Computed values

Crystal  Symmetry  Theory  V/N [Å^3/atom]  measured
HgAs2O6  P-31m  DFT (LDA)  11  volume = 11.28 Å³/atom (293 K, diffraction)